First-principles data

Calculations on the (001) surface of Ge in P43212 (slab thickness 7.1 Å, H-passivated) with DFT-HSE06 yield a calculated bandgap energy of 2.11 eV.
Calculations on the V_{B}[0] defect (site 3 of 3) in Al3B8Mg in Pmmm (48-atom simulation cell, with respect to the elemental phases) with DFT-r2SCAN yield an E_f of 2.98 eV.
Calculations on Mo2S3Te in P3m1 with rev-vdW-DF2 yield a cell length a of 3.258 Å and a c-axis length of 25.46 Å.
Calculations on BaCuO3Sr in C2/m with DFT-PBE yield a cell volume per atom of 16.3 Å^3/atom.
Experimentally, In0.5Ga0.5N (alloy, wurtzite, P63mc) has a band gap of 1.75 eV (film, 295 K, optical absorption). With RPBE, we obtain for the (11-20) surface of GaInN2 in P3m1 (10.1 Å thick film) a calculated bandgap energy of 0.91 eV.
Measurements on As2Se3 (phase not stated) find a formation enthalpy of -103 kJ/mol (single crystal, 298.15 K, uncertainty 21 kJ/mol, direct synthesis calorimetry). With PET-OMat-S (machine-learned potential), we obtain for As2Se3 in C2/m (remark: doubtful: it includes the strain energy of another functional's geometry) a formation energy of -0.09 eV/atom.
With DFT-PBEsol, we obtain for Co3GeNiSi3 in Amm2 a cell volume per atom of 11.4 Å^3/atom.
With vdW-DF-C09, we obtain for the Sc_{Mo} defect (site 3 of 3) in Mo3S7TeW in P3m1 (1/9 substitution) (remark: doubtful: it includes the strain energy of another functional's geometry) a substitutional energy of -0.39 eV.
Calculations on a neutral S-on-Te antisite (site 1 of 2) in In4TeSeS2 in P3m1 (48-atom cell) with DFT (LDA) yield a calculated energy of the lowest unoccupied state relative to the highest occupied state of 0.034 eV.
Calculations on CdMg3S3Se in R3m with DFT-PBEsol yield an average electron effective mass of 0.21 m_0.
With DFT-PBE, we obtain for InN2Y in I41/amd a formation energy of -0.70 eV/atom.
With DFT-PBE, we obtain for the Sn_{i}[0] defect in Ge3Sn in P3m1 (cell size N_atoms = 32) a largest host-atom relaxation distance of 2.813 Å.
With DFT-PBE, we obtain for the P_{O} defect (next to 1 Zr) in O6Pb2TiZr in Pm (1/18 substitution) a substitutional energy of 5.11 eV.
Calculations on In7SnSb6As2 in Fmm2 (close pair) with DFT-PBE yield a calculated energy of the lowest unoccupied state relative to the highest occupied state of 0.000 eV.
Calculations on Co2SiSnV2 in P-4m2 with DFT-PBE yield a calculated density of 6.873 g/cc, a mean nearest-neighbour distance of 2.412 Å, an average distance d_avg from Si to the 4 nearest atoms of 2.370 Å and an average distance d_avg from Sn to the 4 nearest atoms of 2.497 Å.
Calculations on the (110) surface of B1 CrN (8.6 Å thick film) with DFT-PBEsol (remark: not the ground state; doubtful: the cells may be in different spin or electronic states, so their differences needn't come from the stated change) yield a net spin moment of 0.21 μ_B/atom.
Calculations on Al3InP2O10 in P1 with DFT-r2SCAN yield a formation energy of -2.73 eV/atom.
Calculations on the (010) surface of Ag4SeTe in Pc (4.3 Å film) with DFT-PBEsol yield a specific surface energy of 0.39 J/m^2.
With SevenNet-0+D3(BJ) (machine-learned potential), we obtain for KO3RbSn2 in R-3m a bulk modulus of 23 GPa.
Calculations on the (110) surface of CsCl-type LaMg (11.2 Å thick film) with MACE-MPA-0 (machine-learned potential) yield a specific surface energy of 0.68 J/m^2.
Calculations on the (10-10) surface of NTa in P63/mmc (10.0 Å thick film) with DFT-PBE yield a N(E) within ~0.2 eV of EF of 0.366 states/eV per atom.
Calculations on the (11-20) surface of MgZnSe2 in P3m1 (10.2 Å film) with HSE06@PBE yield an EA of 3.34 eV.
With PBE+D3(BJ), we obtain for HfS2SnTe2 in P2/m a formation energy of -0.76 eV/atom.
With DFT-r2SCAN, we obtain for GaAl3Sb3As in Pm a hole effective mass (harmonic mean over directions) of 0.212 m_0, a polycrystalline shear modulus in the Voigt-Reuss-Hill approximation of 34.74 GPa, a modulus of elasticity (Hill average) of 87.22 GPa, a ΔE_mix vs. Pm GaAl3Sb4 and Pm GaAl3As4 of 24.20 meV/atom, an isotropic Poisson ratio (VRH) of 0.255 and a Vickers hardness HV from an empirical formula of 5.246 GPa.